Computed values

Task: estimate the DFT (PBEsol) result for NaCuO (I4/mmm).
Answer: conduction-band effective mass 0.59 m_e

Q: What does PET-OMat-S (machine-learned potential) give for triclinic Cl3CsSr (#1) (remark: doubtful)?
A: The atomic volume is 37.6 Å³ per atom.

Task: estimate the SevenNet-0 (machine-learned potential) result for MnP-type NiSi (Pnma) (+1% uniaxial strain along [010]).
Answer: strain energy 0.096 meV/atom and tension-positive uniaxial stress 0.261 GPa

Measurements on HfRu (Pm-3m) find a volume of 16.77 Å³/atom (diffraction).
Task: estimate the DFT (PBE) result for B2 HfRu.
Answer: atomic volume 17.0 Å³ per atom

When unstrained GeO2 (rutile, P42/mnm) is measured, the band gap is 4.68 eV.
Task: estimate the HSE06@PBE result for rutile GeO2 (uniaxially strained by -4.5% along [001], zero transverse strain).
Answer: calculated minimum direct band gap 4.072 eV

Task: estimate the DFT (PBE) result for orthorhombic PSbSiZn (#25).
Answer: density 4.351 g/cm^3, nearest-neighbor distance averaged over all atoms 2.419 Å, cell parameter a 3.942 Å, b-axis length 4.059 Å, lattice parameter c 5.873 Å and avg. NN distance at the Si site (4 neighbors) 2.470 Å

Task: estimate the DFT (PBEsol) result for tetragonal CuInP4Sn2 (#82) (uniaxially strained by +2.4% along [001], zero transverse strain).
Answer: strain energy 4.048 meV/atom and tension-positive uniaxial stress 2.508 GPa

Task: estimate the DFT (PBEsol) result for a sheet of MoReS2Te2 (-2.4% uniaxial strain along a shortest lattice vector).
Answer: N(E) within ~0.2 eV of EF 0.419 states/eV per atom, strain energy 6.483 meV/atom and in-plane uniaxial stress (+ tensile, − compressive) -2.856 N/m

Task: estimate the DFT (LDA) result for AlGaS3 (R32).
Answer: atomic volume 17.3 Å³ per atom

In the lab, unstrained CSi (phase not stated) shows an electron mass of 0.6 m_e.
Task: estimate the r2SCAN+rVV10 result for 39R-CSi (#160) (under uniaxial strain of +2.25% in the [0001] direction).
Answer: conduction-band effective mass 0.50 m_e

Task: estimate the revPBE result for orthorhombic CoMnPdPt (#47).
Answer: calculated E_gap 0.00 eV

Q: What does PW91 give for PbSrF4 (R-3m)?
A: The formation energy per atom is -3.17 eV atom⁻¹.

Task: estimate the DFT (PBE) result for orthorhombic AlCsSeTe (#69) (under uniaxial strain of +3% in the [010] direction).
Answer: atomic volume 36.3 Å³ per atom

Task: estimate the DFT (PBE) result for EuAgBi (P63/mmc) (+2% biaxial strain in the (0001) plane).
Answer: magnetic moment per atom 2.34 μB per atom

Experimentally, Ga (Cmce) has a highest zone-centre phonon of 246 cm⁻¹ (Raman scattering).
Q: What does SevenNet-0 (machine-learned potential) give for Ga (Cmce) (remark: doubtful: it relaxed to a cell whose proportions differ from the given one's by over 8%; without LO-TO splitting)?
A: The highest Γ-point phonon frequency is 183 cm-1.

Task: estimate the DFT (PBEsol) result for Pt3PdSi4 (Pm) (+1.2% biaxial strain in the (100) plane).
Answer: N(E) within ~0.2 eV of EF 0.238 states/eV per atom, strain energy 3.955 meV/atom and half-trace of the in-plane stress tensor (compression negative) 3.547 GPa

Q: What does DFT (PBE) give for Sc5InN6 (C2/m) (+1.6% biaxial strain in the (001) plane)?
A: The conduction-band effective mass is 0.49 m_e.

Measurements on unstrained ClFSr (P4/nmm) find a static permittivity of 8.2 (in the basal plane).
Q: What does DFT (PBEsol) give for matlockite-type ClFSr (under uniaxial strain of +1.5% in the [100] direction)?
A: The ε(0) is 8.9.

Task: estimate the LAK result for trigonal Bi2Ga3Sb (#156) (keeping the In3SbBi2 lattice).
Answer: N(E) within ~0.2 eV of EF 0.087 states/eV per atom

Task: estimate the r2SCAN+D3(BJ) result for Cd (R-3m).
Answer: N(E) within ~0.2 eV of EF 0.330 states/eV per atom

In experiments on Bi2Se2Te (alloy, R-3m), the band gap is 0.25 eV (ARPES at 10-80 K).
Q: What does GLLB-SC give for skippenite (Bi2Se2Te) (R-3m)?
A: The calculated minimum direct band gap is 1.247 eV.

Q: What does DFT (PBEsol) give for rhombohedral HgTe2Zn (#160) ((0001)-plane biaxial strain: +2.4%)?
A: The strain energy is 8.623 meV/atom and the half-trace of the in-plane stress tensor (compression negative) is 1.843 GPa.

Q: What does HSE06@PBE give for monoclinic Ga5InSe6 (#8)?
A: The calculated E_gap is 1.52 eV.

Task: estimate the DFT (PBE) result for delafossite CoO2Pd (#166) (under uniaxial strain of -4.5% in the [1-100] direction).
Answer: average Fermi velocity 5.539 10⁵ m/s, strain energy 17.15 meV/atom and tension-positive uniaxial stress -11.53 GPa

Q: What does optB88-vdW give for tetragonal MgO2Sn (#99)?
A: The atomic volume is 17.9 Å³ per atom.

Task: estimate the HSE06@PBE result for Ge4SSe3 (Pm) (-0.5% uniaxial strain along [001]).
Answer: calculated minimum direct band gap 1.458 eV

Task: estimate the DFT (PBE) result for sinoite (N2OSi2) (uniaxially strained by +3% along [010], zero transverse strain).
Answer: calculated E_gap 4.73 eV

Q: What does AM05 give for rhombohedral Ag2Sn2SrZr (#160) ((0001)-plane biaxial strain: +1.6%)?
A: The atomic volume is 25.6 Å³ per atom.

Task: estimate the DFT (r2SCAN) result for monoclinic Na2O2Pb (#15).
Answer: density 4.946 g/cm^3, nearest-neighbor distance averaged over all atoms 2.195 Å, cell parameter a 7.440 Å, b-axis length 10.35 Å, lattice parameter c 6.018 Å and conventional-cell β 124.3 degrees

Task: estimate the DFT (LDA) result for monoclinic Ag3Cu3Sn2 (#6) (under uniaxial strain of +0.75% in the [010] direction).
Answer: atomic volume 15.6 Å³ per atom

Task: estimate the EAM (force field) result for tetragonal Fe2PdPt (#139).
Answer: lowest zone-center optical phonon frequency (negative if imaginary) 105.0 cm-1

Measurements on unstrained AlLiO2 (P41212) find a volume of 10.52 Å³/atom (diffraction).
Q: What does DFT (PBEsol) give for tetragonal γ-AlLiO2 ((001)-plane biaxial strain: -0.8%)?
A: The atomic volume is 10.4 Å³ per atom.